Computed values

| Compound | Space group | System | measured | Theory | Remark | Result |
|---|---|---|---|---|---|---|
| tetragonal B2Ta3 | P4/mbm, #127 | - | - | PBEsol | - | volume 12.4 Å³/atom |
| tetragonal BrSbZn2 | I-42d, #122 | - | - | PET-MAD-S 1.6 (machine-learned potential) | - | ΔEf -0.43 eV atom⁻¹ |
| hexagonal potassium bismuthide | P63/mmc, #194 | on the lattice of K3Sb | - | PBEsol | - | avg. NN distance rNN 3.512 Å; mean Bi-site bond distance (CN = 11) 3.727 Å |
| cubic FeMn2Si | F-43m, #216 | - | - | LDA | not the ground state; doubtful | density of states within about 0.2 eV of the Fermi energy 0.504 states/eV per atom; average vF 1.569 10⁵ m/s; spin polarization P close to the Fermi level 69.02 %; maximum local spin moment 2.440 μ_B |
| monoclinic As2La6PSb3 | C2/m, #12 | - | - | HSE12 | - | density of states within about 0.4 eV of the Fermi energy 0.071 states/eV per atom |
| Pt2Co5NiGe4 | Fmm2 | - | - | PBEsol+DMFT | - | largest long-lived d-shell local moment in the paramagnetic state 0.649 μ_B; maximum instantaneous local moment of a d shell 1.518 μ_B; quasiparticle mass renormalisation 1.766 |
| CaAl2O4 | P21/m | -2.4% uniaxial strain along [100] | - | B1WC | - | calculated band gap Eg 6.56 eV |
| trigonal Ba2Rh | P-3m1, #164 | - | - | PBEsol | - | ΘD (elastic) 95.25 K |
| Ca4NSbTe | Cmcm | - | - | r2SCAN | - | ΔEf -1.45 eV atom⁻¹ |
| La3LuNa4O4 | I4mm | - | - | r2SCAN | - | softest optical mode frequency at q = 0 (negative if unstable) 51.07 1/cm |
| trigonal BaCdO2 | P3121, #152 | - | BaCdO2 (Pnma): volume 16.86 Å³/atom (diffraction) | PBEsol0+SOC | - | volume 18.9 Å³/atom |
| hexagonal AlLaSi | P63/mmc, #194 | - | - | r2SCAN | - | volume 23.1 Å³/atom |